Simulation summary

Within HSE06+BSE, tetragonal SrHfO3 (space group I4/mcm) is found to have a binding energy of the lowest direct exciton of 0.560 eV and a refractive index at 589 nm with excitons of 2.125.
Within HSE06+BSE, Rb3SO4F (space group P-43m) is found to have a binding energy of the lowest direct exciton of 1.532 eV and a refractive index at 589 nm with excitons of 1.532.
Within HSE06+BSE, tetragonal CHN (under 1.5 GPa pressure) is found to have a binding energy of the lowest direct exciton of 3.820 eV, an energy of the lowest bright exciton of 5.466 eV and a refractive index at 589 nm with excitons of 1.687.
Within HSE06+BSE, LaYO3 (space group P3m1) (-2.25% biaxial strain in the (0001) plane, other dimensions held) (remark: doubtful) is found to have a binding energy of the lowest direct exciton of 0.645 eV, an energy of the lowest bright exciton of 5.377 eV and a refractive index at 589 nm with excitons of 2.200.
Within HSE06+BSE, tetragonal Mg2GeO4 (space group I-42d, #122) is found to have a binding energy of the lowest direct exciton of 0.619 eV, an energy of the lowest bright exciton of 4.556 eV and a refractive index at 589 nm with excitons of 1.771. As measured, Mg2GeO4 (Fd-3m) has a refractive index of 1.769 (powder, at 589 nm, grain immersion in white light).
BeO (space group P63/m) was studied in HSE06+BSE, where its binding energy of the lowest direct exciton equals 0.802 eV, its energy of the lowest bright exciton equals 7.510 eV and its refractive index at 589 nm with excitons equals 1.684. Experimentally, BeO (P63mc) has a refractive index of 1.718 (powder, fired at 1700 C). Experimentally, BeO (wurtzite, P63mc) has an exciton binding energy of 175 meV.
trigonal AlHfNbO6 (space group P-31c, #163) was studied in HSE06+BSE, where its binding energy of the lowest direct exciton equals 0.801 eV and its refractive index at 589 nm with excitons equals 2.304.
rhombohedral PbTl2Se2O8 (space group R-3m, #166) was studied in HSE06+BSE, where its binding energy of the lowest direct exciton equals 0.938 eV, its energy of the lowest bright exciton equals 4.328 eV and its refractive index at 589 nm with excitons equals 2.181.